DFT-r2SCAN run on AgIn2AlF6 (space group Fm-3m) finished: average electron effective mass = 0.53 m₀
DFT-HSE06 run on VTa₄NbC₆ (space group P-3m1, #164) finished: computed band gap Eg = 0.00 eV
DFT-PBEsol run on Ga₃AlNSb₃ (space group Cm, #8) finished: softest optical mode frequency at q = 0 (negative if unstable) = -67.78 cm⁻¹
DFT-r2SCAN run on Al₃In₃P₄As₂ (space group P3m1, #156) finished: density = 4.061 g/cc, average nearest-neighbor distance = 2.447 Å, unit cell dimension a = 4.064 Å, c-axis length = 19.98 Å, average of the 4 shortest interatomic distances from the In site = 2.547 Å
optPBE-vdW run on Hf6Nb2VIn3 (space group Cmmm) finished: formation energy per atom = -0.09 eV per atom
DFT-PBEsol run on Ga₂SiTe (space group I-42d, #122), +2% uniaxial deformation along [001] finished: elastic strain energy = 2.041 meV/atom, uniaxial stress σ (positive in tension) = 1.305 GPa
DFT-r2SCAN run on zinc telluride (ZnTe) (space group F-43m, #216) finished: V/N = 28.5 A^3/atom; vs observed: volume 28.22 Å³/atom (diffraction)
HSE06+BSE run on KLiO (space group P4/nmm, #129) finished: ground-state direct-exciton binding energy = 0.775 eV, first bright exciton energy EX = 4.146 eV, refractive index at 589 nm including excitonic effects = 1.844
PET-OMat-S (machine-learned potential) run on Nb₄B₂SnS (space group P-6m2, #187) (remark: without LO-TO splitting) finished: highest-frequency Γ mode without LO–TO splitting = 636 cm⁻¹
WC run on V₂CuS₄ (space group Imm2, #44) finished: V/N = 17.8 A^3/atom
BEEF-vdW run on ordered YAl₀.₅Ga₀.₅O₂S (space group I4mm, #107) finished: bulk modulus = 108 GPa
DFT-r2SCAN run on Na₂CdSSe (space group Cm, #8) finished: highest Γ-point phonon frequency of the simulation cell = 291.6 cm⁻¹
DFT-PBEsol run on CaVO2 (space group R-3m) (remark: not the ground state) finished: V/N = 11.1 A^3/atom
r²SCAN+D3(BJ) run on BiSbSeTe₂ (space group P2/m, #10) (remark: without LO-TO splitting) finished: highest-frequency Γ mode without LO–TO splitting = 172 cm⁻¹
PET-MAD-S 1.6 (machine-learned potential) run on ordered Zn₀.₂Cd₀.₈S₀.₄Se₀.₆ (space group R3m, #160) (remark: without LO-TO splitting) finished: highest-frequency Γ mode without LO–TO splitting = 294 cm⁻¹
DFT-HSE06 run on BAl₆Sb₆As (space group R3m, #160) (remark: doubtful: the gap is so narrow that the bands may be inverted) finished: mh* (harmonic average over directions) = 0.169 m₀
MACE-MPA-0 (machine-learned potential) run on TiRhAl (space group P63/mmc) finished: softest optical mode frequency at q = 0 (negative if unstable) = -114.6 cm⁻¹
PET-OMAD-S (machine-learned potential) run on ordered In₀.₂₅Al₀.₂₅Ga₀.₅As₀.₅Sb₀.₅ (space group Pm, #6) finished: formation energy per atom = -0.19 eV per atom
rVV10 run on Sc2CF2 (space group P-3m1) finished: average electron effective mass = 0.63 m₀
DFT-r2SCAN run on Mn₂FeAl (space group F-43m, #216) finished: formation energy per atom = -0.04 eV per atom
DFT-HSE06 run on Zr₂PdZn₃In₂ (space group P-4m2, #115) finished: computed band gap Eg = 0.00 eV
DFT-PBEsol run on Cd3Sn2Te5 (space group C2/m) (remark: without LO-TO splitting) finished: highest-frequency Γ mode without LO–TO splitting = 122 cm⁻¹
DFT-HSE06 run on GaAl₂BAs₄ (space group R3m, #160) (remark: doubtful: it includes the strain energy of another functional's geometry) finished: formation energy per atom = -0.30 eV per atom
PET-OMat-S (machine-learned potential) run on TiWAl (space group Cmcm, #63) finished: bulk modulus = 164 GPa